Compound & Space group & Case & Functional & Remark & Result & expt. \\
\hline
Co$_2$Pt$_2$Ni$_3$Al$_7$ & P4/mmm, tetragonal & - & DFT-r2SCAN & - & density of states within about 0.4 eV of the Fermi level 0.431 states/eV per atom & - \\
tantalum disulfide & Pa$\bar{3}$, cubic & - & OFR2 & - & density of states within about 0.4 eV of the Fermi level 0.873 states/eV per atom & - \\
Pt$_2$GeSn & Amm2, orthorhombic & - & DFT-PBEsol & - & density of states within about 0.4 eV of the Fermi level 0.415 states/eV per atom; energy relative to the Pmmn order 34.28 meV/atom & - \\
HfZr$_3$P$_4$ & P$\bar{3}$m1, trigonal & - & N12 & - & density of states within about 0.4 eV of the Fermi level 0.302 states/eV per atom & - \\
U$_2$Fe$_3$Sn & P6$_3$/mmc, hexagonal & - & PBEsol+SOC & doubtful & density of states within about 0.4 eV of the Fermi level 1.801 states/eV per atom; largest spin moment on one atom 1.286 μB; largest orbital moment on one atom, in size 0.526 μB & - \\
SiNiGe & Pnma, orthorhombic & - & DFT (LDA) & - & density of states within about 0.4 eV of the Fermi level 0.332 states/eV per atom & - \\
CuAuLi$_8$ & I4$_1$/a, tetragonal & - & optPBE-vdW & - & density of states within about 0.4 eV of the Fermi level 0.372 states/eV per atom & - \\
FeNi12Ag3 & P4/mmm & - & DFT-PBEsol & - & density of states within about 0.4 eV of the Fermi level 1.326 states/eV per atom; spin polarisation near the Fermi level -49.52 %; shear modulus (Hill average) 84.50 GPa; Young's modulus (Hill average) 222.1 GPa; elastic constant C11 267.7 GPa; elastic constant C12 167.2 GPa & - \\
CrAu$_4$ & C2/m, monoclinic & - & DFT-PBEsol & - & density of states within about 0.4 eV of the Fermi level 0.475 states/eV per atom; largest spin moment on one atom 3.449 μB & CrAu4 (Au4X structure, I4/m): ordered moment 3.2 μB (for Cr, literature magnetic measurement) \\
B$_7$N$_5$P$_2$ & R3m, rhombohedral & - & BEEF-vdW & - & density of states within about 0.4 eV of the Fermi level 0.050 states/eV per atom & - \\
LaY$_3$Si$_4$ & Cm, monoclinic & ordering with Cm symmetry, 44% of pairs unlike & r²SCAN+D3(BJ) & - & density of states within about 0.4 eV of the Fermi level 0.563 states/eV per atom; energy relative to the Amm2 order with 39% unlike pairs -7.817 meV/atom & - \\
Ba$_2$AgIn$_2$O$_6$ & C2/m, monoclinic & - & DFT-PBEsol & - & density of states within about 0.4 eV of the Fermi level 0.213 states/eV per atom & - \\
Sb$_3$AsP$_{12}$ & R3m, rhombohedral & - & DFT (LDA) & - & density of states within about 0.4 eV of the Fermi level 0.209 states/eV per atom & - \\
Ag$_2$ZnAsSeS$_3$ & Cc, monoclinic & - & DFT-r2SCAN & - & density of states within about 0.4 eV of the Fermi level 0.319 states/eV per atom; energy relative to the P1 order -3.076 meV/atom & - \\
Ni$_4$Se & P$\bar{4}$2$_1$c, tetragonal & - & DFT-r2SCAN & - & density of states within about 0.4 eV of the Fermi level 0.851 states/eV per atom & - \\
CoNiGa2 & P4/mmm & P4/mmm order with 11% unlike pairs & DFT-r2SCAN & - & density of states within about 0.4 eV of the Fermi level 0.473 states/eV per atom; spin polarisation near the Fermi level 3.49 %; largest spin moment on one atom 0.720 μB & - \\